## B1 sodium chloride (110), 15.8 Å thick film
HSE06@PBE results
calculated lowest direct bandgap: 5.686 eV
experiment: bulk NaCl (cubic, Fm-3m): band gap 8.8 eV

## AlInP2 (P3m1)
DFT (PBEsol) results
calculated lowest direct bandgap: 1.559 eV
experiment: Al0.5In0.5P (alloy, F-43m): smallest direct gap 2.69 eV (film, 5 K)